Simulation summary

GaAsP2Te6 in R3, No. 146
functional: rVV10
bulk elastic modulus: 24 GPa

CoPtAl2 in Pmc21, No. 26
functional: DFT-PBEsol
mass per unit volume: 9.490 g/cm3
mean nearest-neighbour (NN) spacing: 2.437 angstrom
lattice constant a: 4.034 angstrom
b lattice parameter: 5.154 angstrom
length of lattice vector c: 5.184 angstrom
average Pt-site bond length (11 nearest neighbors): 2.638 angstrom

Zn3SeTe2 in I4/mmm, No. 139
functional: DFT-PBEsol
mass per unit volume: 6.852 g/cm3
mean nearest-neighbour (NN) spacing: 2.679 angstrom
lattice constant a: 3.917 angstrom
length of lattice vector c: 16.75 angstrom
average Zn-site bond length (6 nearest neighbors): 2.779 angstrom

bcc chromium metal
functional: DFT-PBE
elastic stiffness coefficient c44: 98.23 GPa
Poisson's ratio (Voigt–Reuss–Hill average): 0.291
longitudinal sound velocity v_l (polycrystalline): 7.580 km/s
transverse elastic wave velocity in the polycrystal: 4.117 km/s
θ_D^el: 607.7 K
observed: C44 100.8 GPa (single crystal, 300 K), Poisson's ratio 0.201 (298 K), longitudinal speed of sound 6608 m/s, or 6.608 km/s (293 K), transverse speed of sound 4.03 km/s (isotropic), Debye temperature 630 K (bcc)

TiTaNb2Co4 in Amm2, No. 38, +1.6% uniaxial strain along [001]
functional: DFT (r2SCAN)
near-Fermi-level density of states (DOS, window half-width ≈ 0.2 eV): 0.831 states/eV per atom
strain energy E_s: 1.766 meV/atom
σ_uniaxial (tensile > 0): 2.623 GPa

Ga4Te2SeS in P3m1, No. 156, -1.6% uniaxial strain along [11-20]
functional: PBE+D3(BJ)
remark: doubtful: the gap is so narrow that the bands may be crossed or inverted
calculated smallest valence-to-conduction band gap at the same k-point: 0.056 eV

HfNiSi2 in Pmn21, No. 31, +0.5% biaxial strain in the (001) plane
functional: CHGNet 0.3.0 (machine-learned potential)
atomic volume: 14.4 A^3/atom

wurtzite aluminum antimonide, +1.5% shear strain between [1-100] and [0001]
functional: GW (G0W0@PBE)
calculated energy gap: 1.62 eV
observed: unstrained AlSb (F-43m): band gap 1.68 eV (27 K)

AuB3As3 in Pm, No. 6
functional: GFN1-xTB (tight binding)
remark: without LO-TO splitting
highest phonon wavenumber at q = 0 (without LO–TO splitting): 1051 cm⁻¹

CrMnB8 in C2/m, No. 12
functional: DFT-PBEsol
smallest first-neighbour distance of boron: 1.712 angstrom
longest B–X distance (X = first-shell neighbor): 2.190 angstrom

KCrSe2 in R-3m
functional: DFT-PBE
maximum site-projected spin moment: 3.036 μ_B

Cr4OSe3Cl4 in Pmm2, No. 25
functional: rev-vdW-DF2
atomic volume: 20.0 A^3/atom